[evGW0@r2SCAN] MgAl2O4 (Cmcm), Sb substituting for Mg, 1 in 10: calculated energy gap between occupied and unoccupied states = 3.038 eV
[r2SCAN] trigonal In2AlPSb2 (P3m1), Cd_{In} center (site 3 of 4), 1 in 16: calculated energy gap between occupied and unoccupied states = 0.000 eV
[HSE06] tetragonal RuAl2 (I4/mmm), Ag_{Al} center, 1 in 18: calculated energy gap between occupied and unoccupied states = 0.000 eV
[PBEsol] monoclinic Ag2In2STe3 (C2), Bi_{S} center, 1 in 4: calculated energy gap between occupied and unoccupied states = 0.000 eV
[SCAN+rVV10] CuInTe2 (I-42d), Mo substituting for Cu, 1 in 8: calculated energy gap between occupied and unoccupied states = 0.000 eV
[PBEsol] hexagonal InN, Rh_{In} center, 1 in 18: calculated energy gap between occupied and unoccupied states = 0.030 eV, calculated largest Eg near the Fermi energy = 0.200 eV; vs experiment: undoped InN (P63mc): band gap = 0.7 eV (photoluminescence)
[PBEsol] palmierite-type Sr3V2O8, Zn_{V} center, 1 in 4 (remark: doubtful: the cell's symmetry or starting geometry may have kept it from a lower structure): calculated energy gap between occupied and unoccupied states = 0.027 eV
[r2SCAN] trigonal In4Ga4P3As5 (P3m1), neutral In_{As} center (site 3 of 5), 48-atom cell: calculated energy gap between occupied and unoccupied states = 0.000 eV